NaTlZn2F6 (Pmm2); SevenNet-0 (machine-learned potential) (remark: without LO-TO splitting); ω_max(Γ): 437 cm-1
InGaPAs (No. 160), +0.75% uniaxial deformation along [0001]; DFT-PBEsol (remark: without LO-TO splitting); ω_max(Γ): 312 cm-1
As2S3 (arsenic(III) sulfide), two-dimensional crystal, uniaxially strained in-plane by -1%, normal to a shortest lattice vector; DFT-PBEsol (remark: without LO-TO splitting); ω_max(Γ): 400 cm-1
ordered WSe0.5Te1.5, two-dimensional crystal, uniaxial strain of +3% in the sheet plane, transverse to the shortest primitive vector, no Poisson relaxation; Stillinger-Weber (force field) (remark: without LO-TO splitting); ω_max(Γ): 322 cm-1
LuIn3 (No. 221); DFT-PBEsol (remark: without LO-TO splitting); ω_max(Γ): 145 cm-1
ordered Ga0.5Al0.5P (No. 160), in the GaAlAs2 lattice; PBE+D3(BJ) (remark: without LO-TO splitting); ω_max(Γ): 380 cm-1
NbSe2 (niobium diselenide), two-dimensional crystal, both in-plane lattice constants changed by +0.75%; DFT (r2SCAN) (remark: without LO-TO splitting); ω_max(Γ): 290 cm-1
GaAl2Sb3 (No. 156), (10-10) plane strained biaxially by +0.8%; DFT-PBEsol (remark: without LO-TO splitting); ω_max(Γ): 317 cm-1
InAl2 (Cmcm); PET-MAD-S 1.6 (machine-learned potential) (remark: without LO-TO splitting); ω_max(Γ): 280 cm-1
Ti (P6/mmm), -1.6% biaxial strain in the (11-20) plane; GFN1-xTB (tight binding) (remark: without LO-TO splitting); ω_max(Γ): 289 cm-1
VZn2Ge (No. 123); SevenNet-0 (machine-learned potential) (remark: doubtful: it relaxed to a cell whose proportions differ from the given one's by over 8%; without LO-TO splitting); ω_max(Γ): 254 cm-1
YAl2InN4 (No. 10); DFT-PBEsol (remark: without LO-TO splitting); ω_max(Γ): 642 cm-1
ZnCdTa2O7 (No. 74); MACE-MPA-0 (machine-learned potential) (remark: without LO-TO splitting); ω_max(Γ): 928 cm-1
TiVO4 (Pc); PET-OMat-S (machine-learned potential) (remark: without LO-TO splitting); ω_max(Γ): 755 cm-1
Mg3Sb2 (P-3m1), +1% biaxial strain in the (11-20) plane; DFT (r2SCAN) (remark: without LO-TO splitting); ω_max(Γ): 248 cm-1
Mg2GaVP4 (No. 82), (100) in-plane biaxial strain of +2%, no out-of-plane cell relaxation; DFT (r2SCAN) (remark: without LO-TO splitting); ω_max(Γ): 400 cm-1
Cd2AsCl (P3m1); DFT-PBE (remark: without LO-TO splitting); ω_max(Γ): 199 cm-1
GaN (gallium(III) nitride); SevenNet-l3i5 (machine-learned potential) (remark: without LO-TO splitting); ω_max(Γ): 653 cm-1; vs measured: highest zone-centre phonon 692 cm⁻¹ (300 K, inelastic x-ray scattering)
MgFeTe2 (No. 115); MACE-MPA-0 (machine-learned potential) (remark: not the ground state; without LO-TO splitting); ω_max(Γ): 246 cm-1
WO3 (Pm-3m), -3% uniaxial strain along [110]; DFT-PBE (remark: without LO-TO splitting); ω_max(Γ): 601 cm-1
ordered Sn0.25Ge0.75 (No. 164), (0001) plane strained biaxially by +0.8%; DFT-PBEsol (remark: without LO-TO splitting); ω_max(Γ): 267 cm-1
Cs2SeBr6 (Fm-3m), -1.2% uniaxial strain along [111]; DFT-PBEsol (remark: without LO-TO splitting); ω_max(Γ): 219 cm-1
LuSe (lutetium monoselenide) (No. 225), in the LuS lattice; PBE+D3(BJ) (remark: without LO-TO splitting); ω_max(Γ): 245 cm-1
B3 aluminium phosphide, P = 1.5 GPa; RPBE+D3 (remark: without LO-TO splitting); ω_max(Γ): 443 cm-1; vs measured: AlP (F-43m) at ambient pressure: zone-centre TO phonon 54.6 meV (300 K)